Calculated properties

GaBPSb (R3m)
functional: rev-vdW-DF2
lattice parameter a: 3.186 Å
length of lattice vector c: 25.51 Å
theoretical density: 5.182 g/cc
mean nearest-neighbor separation: 2.195 Å

rock-salt aluminium nitride, (111) biaxial strain, ε = +2%
functional: DFT-PBEsol
lattice parameter a: 4.095 Å
theoretical density: 3.967 g/cc
mean nearest-neighbor separation: 2.047 Å
shortest center-to-vertex distance in the Al coordination polyhedron: 2.047 Å
maximum first-shell bond length around aluminum: 2.047 Å
relative change in the (111) interplanar spacing: -0.318 %
measured: unstrained AlN (P63mc): density 3.255 g/cm³ (ceramic, 98-99.8% purity); unstrained AlN (rock-salt, Fm-3m): a = 4.05 Å

indium gallium zinc oxide (R3m), (0001) biaxial strain, ε = +1%
functional: DFT-PBEsol
lattice parameter a: 3.351 Å
length of lattice vector c: 25.55 Å
theoretical density: 6.295 g/cc
mean nearest-neighbor separation: 1.989 Å
shortest center-to-vertex distance in the Zn coordination polyhedron: 1.974 Å
maximum first-shell bond length around zinc: 2.006 Å
measured: InGaZnO4 (R-3m): density 6.1 g/cm³ (single crystal, epitaxial film, X-ray reflectivity)

ThAl (Cmcm), under uniaxial strain of +1.2% in the [100] direction
functional: DFT-r2SCAN
lattice parameter a: 4.542 Å
lattice constant b: 11.43 Å
length of lattice vector c: 4.165 Å
theoretical density: 7.960 g/cc
mean nearest-neighbor separation: 2.915 Å
shortest center-to-vertex distance in the Th coordination polyhedron: 3.189 Å
measured: ThAl (Cmcm): a = 4.42 Å (on the paper's own axes); unstrained ThAl (Cmcm): density 8.111 g/cm³ (X-ray density)